Simulation summary

Ta2InSe2S2 (space group Imm2, no. 44)
functional: HSE06
calculated band gap: 0.0 eV

FeCo2Al3 intermetallic (space group P4/mmm, no. 123), (101) face, slab thickness = 5.4 Å
functional: HSE06
density of states within about 0.2 eV of the Fermi energy: 0.117 states/eV per atom
spin polarisation near the Fermi level: 68.19 %
highest spin magnetic moment among all atomic sites: 2.948 μ_B

potassium sodium mercury bromide (KNaHg2Br6) (space group R-3, no. 148), neutral vacancy on the mercury sublattice (VHg), 40 atoms per supercell, pure elements as reference
functional: AM05
remark: doubtful: it includes the strain energy of another functional's geometry
defect formation energy: 2.9 eV

Ag3PS4 (space group Pmn21, no. 31), germanium substituting for sulfur (GeS) (site 2 of 3), site fraction 1/16
functional: DD-r²SCANH
calculated widest gap in the density of states around EF: 1.784 eV
calculated energy gap between occupied and unoccupied states: 1.784 eV
measured: undoped Ag3PS4 (Pmn21): optical gap 2.43 eV (at room temperature, by diffuse reflectance)

calcium rhodium platinum silicide (Ca2RhPt3Si4) (space group C222, no. 21), germanium substituting for silicon (GeSi) (site 3 of 3), site fraction 1/12
functional: HSE06
density of states within about 0.4 eV of the Fermi energy: 0.283 states/eV per atom

NbV2 (space group P63/mmc)
functional: WC
calculated band gap: 0.0 eV

ScPdAuZn intermetallic (space group F-43m, no. 216), (110) face, slab thickness = 13.5 Å
functional: mTASK
density of states within about 0.2 eV of the Fermi energy: 0.436 states/eV per atom

VMoMnFeAl (space group R3m), (11-20) surface, 6.1 Å film
functional: PBEsol
density of states within about 0.2 eV of the Fermi energy: 1.019 states/eV per atom

Hf3ZrRh2 intermetallic (space group P4mm, no. 99), vanadium substituting for hafnium (next to 5 Hf, 4 Rh and 4 Zr), site fraction 1/12
functional: PBEsol+DMFT
maximum long-time d-shell magnetic moment in the paramagnetic phase: 0.422 μ_B
largest instantaneous d-electron local moment: 2.044 μ_B

As2SeSBr2 (space group Pm, no. 6)
functional: BEEF-vdW
cell volume per atom: 29 A^3/atom

RuSn (space group Pm-3m), neutral H interstitial, 32-atom cell
functional: PBEsol
remark: doubtful: the moment doesn't fit the electron count, so bands are partly filled on this k-mesh
net magnetic moment of the simulation cell (spin only): 0.810 μ_B
highest spin magnetic moment among all atomic sites: 0.071 μ_B

Cd4Sn5GeO16 (space group P-1), neutral O vacancy (site 8 of 8), 26-atom cell
functional: r²SCAN+rVV10
calculated widest gap in the density of states around EF: 1.283 eV
calculated energy gap between occupied and unoccupied states: 1.283 eV